PBE run on D03 Ta3W in Fm-3m finished: calculated band gap = 0.00 eV
TPSS run on Ge₂Si₃ in #12 finished: calculated band gap = 0.43 eV
PBE run on MgZr₂O₅ in #63 finished: calculated band gap = 4.49 eV
LDA run on NiTi, slab cut parallel to the (010) plane, about 10 Å thick, with Pt for the outermost Ni finished: calculated band gap = 0.00 eV
r2SCAN run on SnO₂ (stannic oxide) in #152, (0001) face, 8.5 Å film finished: calculated band gap = 2.37 eV; vs lab value: bulk SnO2 (phase not stated): band gap = 3.5 eV (before swift heavy ion irradiation)
PBE run on NbWTe₄ in #31, 2D slab, 2 layers finished: calculated band gap = 0.00 eV
HSE06@PBE run on LiBiO3 in R-3c finished: calculated band gap = 1.49 eV; vs lab value: LiBiO3 (Pccn): optical gap = 1.8 eV (diffuse reflectance)
PBE run on Ir₂Co₃ in #12 finished: calculated band gap = 0.00 eV
PBE run on TiAl₄(100) surface in #12, 7.2 Å film finished: calculated band gap = 0.00 eV
HSE06 run on Mo₂Pt₂SSe₄Te₃ in #6 finished: calculated band gap = 0.00 eV
HSE06@PBE run on LiZnN in F-43m, (110) surface, 10.3 Å film finished: calculated band gap = 1.69 eV; vs lab value: bulk LiZnN (F-43m): band gap = 1.98 eV (photoacoustic spectroscopy)
rSCAN run on Rb in Im-3m finished: calculated band gap = 0.00 eV; vs lab value: band gap = 0 eV (a metal, no gap)
optB88-vdW run on zinc-blende cadmium(II) sulfide finished: calculated band gap = 1.04 eV; vs lab value: band gap = 2.4 eV (zincblende, 300 K, direct)
r2SCAN run on WGe₂ (tungsten digermanide) in #139, (001) face, 4.1 Å film finished: calculated band gap = 0.00 eV
GW (G0W0 from PBE) run on cubic diamond (carbon) finished: calculated band gap = 5.41 eV; vs lab value: band gap = 5.5 eV (diamond, 300 K)
PBEsol run on LaCuOSe (lanthanum copper oxyselenide) in #129, (100) face, 6.0 Å film finished: calculated band gap = 1.01 eV; vs lab value: bulk LaCuOSe (P4/nmm): band gap = 2.8 eV (direct)